Computed values

Hg5ZnS2Te4 (P3m1) by PET-OMAD-S (machine-learned potential) -> Hill shear modulus 13.17 GPa, Hill Young's modulus EH 35.98 GPa, elastic modulus C11 65.95 GPa, elastic modulus C12 33.02 GPa, elastic modulus C13 32.13 GPa, elastic modulus C33 77.98 GPa
PtSSe (P3m1), pressurized to 2 GPa by r2SCAN+rVV10 -> density of states N(E) averaged over approximately EF ± 0.4 eV 0.215 states/eV per atom
InS (F-43m) by rev-vdW-DF2 -> atomic volume 30.7 Å³/atom; vs measured: InS (Pnnm): volume = 23.29 Å³/atom (diffraction)
Ga2BAlN3P (Pm) by SevenNet-l3i5 (machine-learned potential) -> Hill shear modulus 70.79 GPa, Hill Young's modulus EH 182.2 GPa, ν_VRH 0.287, longitudinal acoustic velocity (polycrystalline average) 7.266 km/s, S-wave velocity of the polycrystalline material 3.972 km/s, Debye temperature from elastic constants 583.0 K
LiCu3TiSe4 (P-43m) by HISS (remark: without LO-TO splitting) -> ω_max(Γ) 356 1/cm
alpha-boron (R-3m), (0001) biaxial strain, ε = +1.2% by LDA -> strain-induced change in total energy 3.537 meV/atom, direction-averaged in-plane stress σip (positive for tension) 6.715 GPa
Mg3BAsO3 (P63/mmc) by GGA-PBEsol (remark: doubtful) -> average electronic part of the relative permittivity 8.768, zero-frequency electronic refractive index (directional average) 2.961
Cs2CaMgBi2 (P-4m2) by r²SCAN -> atomic volume 42.0 Å³/atom
Ca2PtNiGe2 (P-4m2) by HSE06 -> B0 61 GPa
BeZnTe2 (R3m), (0001) biaxial strain, ε = +4.5% by r²SCAN -> calculated electronic band gap 1.96 eV
RhNiCu2 (Pmm2) by GGA-PBEsol -> atomic volume 11.8 Å³/atom
Mo2Co3Cu (R-3m) by GGA-PBEsol -> atomic volume 11.8 Å³/atom
Sr2RuGa (R3m) by r²SCAN -> density of states N(E) averaged over approximately EF ± 0.2 eV 0.777 states/eV per atom, average Fermi velocity 3.946 10⁵ m/s
MoN2F4 (P-1), at 1 GPa by rVV10 -> largest single-site spin moment (m_max) 1.198 Bohr magnetons
SnPbCd2SeTe3 (Pm) by r2SCAN+rVV10 -> mh* (harmonic average over directions) 0.666 m_0, enthalpy of mixing ΔH_mix from the Pm end members Pb2Cd2SeTe3 and Sn2Cd2SeTe3 -3.853 meV/atom
TeBr3 (Cm) by rVV10 -> atomic volume 33.9 Å³/atom